DFT results

Task: estimate the DFT (LDA) result for CoNbTa [#69].
Answer: density of electronic states g(E) within roughly 0.2 eV on either side of the Fermi level 0.879 states/eV per atom

Task: estimate the DFT-r2SCAN result for Ca2SSe [#166] (-1.5% biaxial strain in the (0001) plane).
Answer: atomic volume 24.2 Å³/atom

Task: estimate the r2SCAN+D3(BJ) result for SiSe2 [#72] (remark: doubtful: it relaxed to a cell whose proportions differ from the given one's by over 8%).
Answer: atomic volume 28.0 Å³/atom
In the lab, SiSe2 (Ibam) shows a volume of 28.25 Å³/atom (diffraction).

Q: What does DFT-PBEsol give for In5P2As3 [R3m]?
A: The formation energy is -0.19 eV per atom.

Q: What does DFT-r2SCAN give for GaHg2CuSe3S [#1]?
A: The crystallographic density Dx is 6.809 g/cm³, the mean nearest-neighbor separation is 2.410 Å, the cell parameter a is 5.862 Å, the length of lattice vector b is 5.862 Å, the cell length c is 7.022 Å and the average distance between Se and its 4 nearest neighbours is 2.551 Å.

Q: What does DFT-PBEsol give for Mg2Na2PSb [#99]?
A: The θD from the mean sound velocity is 300.2 K.

Task: estimate the DFT-r2SCAN result for Pt2LaSrP2 [#164].
Answer: atomic volume 21.6 Å³/atom

Q: What does DFT-r2SCAN give for Ge3Si2 [R-3m] (+4.5% biaxial strain in the (0001) plane, other dimensions held)?
A: The lowest q = 0 optical phonon frequency ν_opt (minus sign if imaginary) is 55.65 cm⁻¹.

Q: What does DFT-PBEsol give for CuZrHf4 [#123]?
A: The stiffness matrix element C33 is 148.0 GPa, the stiffness matrix element C44 is 64.81 GPa, the direction-averaged ωp is 3.936 eV, the basal-plane Drude plasma energy ħω_p is 4.383 eV, the intraband plasma frequency ωp (E ∥ c) is 2.837 eV and the mean ρ0 × λ over crystal directions is 11.67 10⁻¹⁶ Ω m².

Task: estimate the optB88-vdW result for CdCN2 [#122].
Answer: atomic volume 17.0 Å³/atom
In the lab, CdCN2 (R-3m) shows a volume of 13.10 Å³/atom (diffraction).

Q: What does DD-r2SCANH give for IrRbSe2 [#166]?
A: The computed energy band gap is 1.80 eV.

Q: What does DFT-r2SCAN give for AlScY2N4 [#160]?
A: The formation energy is -1.76 eV per atom.

Task: estimate the r2SCAN-L result for Ti4SiSn [#12] (on the lattice of Ti4AlSn).
Answer: computed energy band gap 0.00 eV

Q: What does PBEsol+SOC give for CuCrSe4 [#10]?
A: The density of electronic states g(E) within roughly 0.4 eV on either side of the Fermi level is 0.356 states/eV per atom, the maximum spin magnetic moment on a single atom is 2.739 μ_B and the maximum magnitude of the site-projected orbital moment is 0.015 μ_B.

Q: What does PET-OMat-S (machine-learned potential) give for Al5Ni2IrRu2 [#99] (-1.5% uniaxial strain along [100])?
A: The atomic volume is 12.9 Å³/atom.

Q: What does PET-MAD-S 1.6 (machine-learned potential) give for Al6Cu2PtRu3 [#107]?
A: The Hill shear modulus is 99.98 GPa, the isotropic Young's modulus in the Voigt–Reuss–Hill (VRH) scheme is 249.8 GPa, the frequency of the highest optical mode at Γ in the computed cell is 402.0 cm⁻¹, the Poisson's ratio (Voigt–Reuss–Hill average) is 0.249, the longitudinal wave velocity of the polycrystalline aggregate is 6.036 km/s and the transverse sound velocity vt of the polycrystalline aggregate is 3.489 km/s.

Q: What does HSE06+D3(BJ) give for Sn2ZrS3Se3 [#156]?
A: The atomic volume is 23.1 Å³/atom.

Task: estimate the HSEsol result for YCuTl5 [P4/mmm].
Answer: density of electronic states g(E) within roughly 0.2 eV on either side of the Fermi level 0.398 states/eV per atom

Task: estimate the DFT-PBEsol result for NiAuFe [#107].
Answer: longitudinal wave velocity of the polycrystalline aggregate 4.526 km/s, transverse sound velocity vt of the polycrystalline aggregate 2.161 km/s and θD from the mean sound velocity 307.6 K

Task: estimate the r2SCAN+D3(BJ) result for AlScCu2Cl8 [#5].
Answer: formation energy -1.58 eV per atom

Task: estimate the DFT-HSE06 result for SnZr3O [#221].
Answer: formation energy -1.21 eV per atom

Task: estimate the DFT-r2SCAN result for Al3VMn2 [#123].
Answer: density of electronic states g(E) within roughly 0.2 eV on either side of the Fermi level 0.509 states/eV per atom, spin polarisation in the vicinity of the Fermi level -34.68 %, Hill shear modulus 91.88 GPa, isotropic Young's modulus in the Voigt–Reuss–Hill (VRH) scheme 223.9 GPa, stiffness matrix element C11 314.8 GPa and stiffness matrix element C12 12.46 GPa

Task: estimate the B1WC result for InAlP2 [I-42d].
Answer: computed energy band gap 2.37 eV
In experiments on Al0.5In0.5P (alloy, F-43m), the smallest direct gap is 2.61 eV (film, 6e+17 carriers per cm³, p-type cladding layer in laser structure, photoreflectance).

Q: What does DFT-PBEsol give for Mo2N [#58]?
A: The atomic volume is 11.9 Å³/atom.
As measured, Mo2N (I41/amd) has a volume of 11.76 Å³/atom (diffraction).